{"compound": "Au3InSb", "space_group": "P2/m", "method": "DFT (PBEsol)", "unit-cell parameter a [Å]": 5.875, "lattice parameter b [Å]": 4.802, "lattice parameter c [Å]": 7.652, "ρ_calc [g/cm³]": 12.74, "average nearest-neighbor distance [Å]": 2.772, "cell angle beta (conventional cell) [deg]": 92.21}
{"compound": "Ti2NbTa2C5", "space_group": "R3m", "method": "DFT (PBE)", "unit-cell parameter a [Å]": 3.134, "lattice parameter c [Å]": 38.27, "ρ_calc [g/cm³]": 9.347, "average nearest-neighbor distance [Å]": 2.207, "shortest Ti–X distance (X in the first shell) [Å]": 2.182, "distance from Ti to its farthest first-shell neighbor [Å]": 2.210}
{"compound": "SrZrPd2Bi2", "space_group": "R3m", "method": "DFT (PBEsol)", "unit-cell parameter a [Å]": 4.645, "lattice parameter c [Å]": 23.91, "ρ_calc [g/cm³]": 9.029, "average nearest-neighbor distance [Å]": 2.759, "shortest Pd–X distance (X in the first shell) [Å]": 2.604, "distance from Pd to its farthest first-shell neighbor [Å]": 3.130}
{"compound": "NbWS4", "system": "2D slab", "method": "DFT (PBEsol)", "unit-cell parameter a [Å]": 3.234, "lattice parameter b [Å]": 5.618, "average nearest-neighbor distance [Å]": 2.410, "height difference Δz between the highest and lowest atoms [Å]": 3.126}
{"compound": "La2Fe3C6", "space_group": "Cmmm", "method": "DFT (PBE)", "unit-cell parameter a [Å]": 7.727, "lattice parameter b [Å]": 8.892, "lattice parameter c [Å]": 3.465}
{"compound": "gallium(II) selenide", "system": "2D slab", "method": "DFT (PBEsol)", "unit-cell parameter a [Å]": 3.753, "average nearest-neighbor distance [Å]": 2.455, "height difference Δz between the highest and lowest atoms [Å]": 4.811}
{"compound": "AuCuSn2", "space_group": "P-3m1", "system": "-1.2% uniaxial deformation along [0001]", "method": "DFT (PBEsol)", "unit-cell parameter a [Å]": 4.246, "lattice parameter c [Å]": 5.170, "ρ_calc [g/cm³]": 10.24, "average nearest-neighbor distance [Å]": 2.653, "shortest Sn–X distance (X in the first shell) [Å]": 2.720, "distance from Sn to its farthest first-shell neighbor [Å]": 2.826, "observed": "unstrained AuCuSn2 (P-3m1): a = 4.26, c = 5.269 Å (single crystal, X-ray diffraction)"}
{"compound": "SnSiO4", "space_group": "P21/c", "system": "at 2 GPa", "method": "DFT (PBEsol)", "unit-cell parameter a [Å]": 5.258, "lattice parameter b [Å]": 4.538, "lattice parameter c [Å]": 5.267, "ρ_calc [g/cm³]": 5.978, "average nearest-neighbor distance [Å]": 1.818, "shortest Sn–X distance (X in the first shell) [Å]": 2.017}
{"compound": "HfSSe", "space_group": "P63mc", "system": "P = 1 GPa", "method": "r2SCAN+D3(BJ)", "unit-cell parameter a [Å]": 3.568, "lattice parameter c [Å]": 12.46, "ρ_calc [g/cm³]": 6.999, "average nearest-neighbor distance [Å]": 2.588, "avg. NN distance at the Hf site (6 neighbors) [Å]": 2.611}
{"compound": "In6P5As", "space_group": "Pm", "system": "(001)-plane biaxial strain: +3%", "method": "DFT (PBEsol)", "unit-cell parameter a [Å]": 7.456, "lattice parameter b [Å]": 4.309, "lattice parameter c [Å]": 10.06, "ρ_calc [g/cm³]": 4.721, "average nearest-neighbor distance [Å]": 2.564, "shortest In–X distance (X in the first shell) [Å]": 2.550}
{"compound": "CrB-type calcium monosilicide", "space_group": "Cmcm", "system": "P = 8 GPa", "method": "DFT (PBEsol)", "unit-cell parameter a [Å]": 4.289, "lattice parameter b [Å]": 10.26, "lattice parameter c [Å]": 3.749, "ρ_calc [g/cm³]": 2.744, "average nearest-neighbor distance [Å]": 2.654, "shortest Si–X distance (X in the first shell) [Å]": 2.368, "observed": "CaSi (Cmcm): a = 4.59, b = 10.795, c = 3.91 Å (diffraction, on the paper's own axes); CaSi (orthorhombic, Cmcm) at ambient pressure: density 2.39 g/cm³ (298 K)"}
{"compound": "Zn4S3Se", "space_group": "Pm", "method": "DFT (r2SCAN)", "unit-cell parameter a [Å]": 9.450, "lattice parameter b [Å]": 3.860, "lattice parameter c [Å]": 9.455, "ρ_calc [g/cm³]": 4.462, "average nearest-neighbor distance [Å]": 2.346, "cell angle beta (conventional cell) [deg]": 109.5}